Computed values

| Compound | Symmetry | Case | Method | Remark | top zone-centre optical mode [cm⁻¹] | measured |
|---|---|---|---|---|---|---|
| tetragonal Bi2O2Te | I4/mmm | +0.8% biaxial strain in the (001) plane | DFT-HSE06 | without LO-TO splitting | 388 | - |
| trigonal Cu2Mg2Ba3P4 | P-3m1 | - | DFT-r2SCAN | without LO-TO splitting | 346 | - |
| orthorhombic CoSi | Pnma | +1% uniaxial strain along [010], other dimensions held | GFN1-xTB (tight binding) | doubtful: it relaxed to a cell whose proportions differ from the given one's by over 8%; without LO-TO splitting | 401 | unstrained CoSi (B20 cubic, P213): highest zone-centre phonon 423.4 cm⁻¹ (single crystal, 40 K, inelastic neutron scattering) |
| MgCd5S2Te4 | P3m1 | at 1.5 GPa | DFT-r2SCAN | without LO-TO splitting | 377 | - |
| monoclinic SnCaN2O8 | C2/m | - | DFT-r2SCAN | without LO-TO splitting | 1142 | - |
| rhombohedral NaS | R3m | - | DFT-PBEsol | without LO-TO splitting | 436 | NaS (P63/mmc): highest zone-centre phonon 450 cm⁻¹ (powder, Raman) |
| Si2ClF5 | I4mm | - | DFT-r2SCAN | without LO-TO splitting | 931 | - |
| PdCu4Sb | F-43m | +1.12% shear strain between [001] and [110] | DFT-PBEsol | without LO-TO splitting | 336 | - |